DFT results

| compound | space group | case | theory | remark | result | observed |
|---|---|---|---|---|---|---|
| PdAu4In | - | (100)-oriented film, slab thickness of about 9 Å, indexed in the ordered cell, Au atoms nearest the surface replaced with Cu | GGA-PBEsol | - | vacuum work function 4.65 eV | - |
| Ti4SnBiN2 | P-6m2 | As substituting for Bi, 1 in 4 | r²SCAN | - | D(E) averaged from about 0.4 eV below to about 0.4 eV above EF 0.553 states/eV per atom | - |
| Zr2Ru3NiGe3 | No. 38 | - | GGA-PBEsol | - | calculated energy band gap 0.00 eV | - |
| Au3Al | Fmmm | - | r²SCAN | - | a-axis lattice constant 5.673 Å; cell length b 5.664 Å; length of lattice vector c 8.329 Å; D_calc 15.34 g/cc; mean nearest-neighbour (NN) spacing 2.832 Å; average distance from Au to its 12 nearest neighbors 2.871 Å | - |
| beta-lithium orthotantalate | - | S replacing O (site 4 of 4), substitution level 1/16 | GW (G0W0 from PBE) | - | calculated widest DOS gap near the Fermi level EF 5.041 eV; calculated HOMO-LUMO gap 5.041 eV | undoped Li3TaO4 (C2/c): smallest direct gap = 4.85 eV (diffuse reflectance) |
| CrHfCN | P3m1 | neutral Hf-on-Cr antisite (site 1 of 3), 48-atom cell | r²SCAN+rVV10 | - | D(E) averaged from about 0.4 eV below to about 0.4 eV above EF 0.180 states/eV per atom; electron spin polarization in an energy window around EF 25.29 %; net spin magnetisation per cell 29.79 μB; maximum local spin moment 2.549 μB | - |
| PtAuAg2 | C2/m | (010) surface, 4.2 Å film | HSE | doubtful | vacuum work function 4.42 eV | - |
| ScNbCo2Sb2 | Pmn21 | (100) surface, 10.5 Å film | r²SCAN | - | ionisation energy 4.10 eV | - |
| CsCuF3 | I4/mcm | (100) surface, 12.9 Å film | r²SCAN | - | mean nearest-neighbour (NN) spacing 2.082 Å; slab thickness between the outermost nuclei 11.90 Å; shortest interatomic contact 1.802 Å | - |
| Mg2RhGa | No. 194 | Al replacing Ga, substitution level 1/8 | HSE | - | D(E) averaged from about 0.4 eV below to about 0.4 eV above EF 0.449 states/eV per atom | - |
| Mg4ZnGa | No. 123 | - | HSE | doubtful: it includes the strain energy of another functional's geometry | E_form -0.04 eV per atom | - |
| MgLaCu2Ga2 | No. 164 | (10-10) surface plane, 11.0 Å thin film | MACE-MPA-0 (machine-learned potential) | - | surface energy σ 1.15 J/m² | - |
| TiSi4C5 | Cm | P substituting for Si (site 4 of 4), 1 in 12 | MACE-MPA-0 (machine-learned potential) | - | substitution energy E_sub 0.49 eV | - |
| Ta4Nb2V | No. 11 | - | PET-OMat-S (machine-learned potential) | - | arithmetic mean of the Voigt and Reuss shear moduli 22.97 GPa; Young's modulus E in the Hill approximation 66.05 GPa; largest normal-mode wavenumber at the simulation cell's Brillouin-zone center 194.6 cm^-1; mixing enthalpy with respect to R-3m Ta4Nb3 and R-3m Ta4V3 15.41 meV atom⁻¹; Hill-averaged Poisson ratio 0.438; longitudinal wave velocity of the polycrystalline aggregate 4.013 km s⁻¹ | - |
| AsP3 | No. 146 | - | HSE | - | calculated widest DOS gap near the Fermi level EF 1.780 eV; calculated HOMO-LUMO gap 1.780 eV | - |
| Ti2NbZn | No. 139 | neutral interstitial N, vs. pure elements, 36 atoms/cell | r²SCAN+rVV10+SOC | - | formation enthalpy -3.02 eV | - |